First-principles data

1. zinc oxide [P42/mnm, tetragonal]: LDA (remark: without LO-TO splitting) maximum zone-center phonon frequency (no LO-TO splitting) 597 1/cm [experiment: ZnO (P63mc): highest zone-centre phonon = 551.7 cm⁻¹ (single crystal, 10 K, inelastic neutron scattering)]
2. sodium bifluoride [R-3m, rhombohedral]: SevenNet-l3i5 (machine-learned potential) E_form -2.28 eV per atom [experiment: formation enthalpy = -920.5 kJ/mol (298.15 K, evaluated thermochemical table)]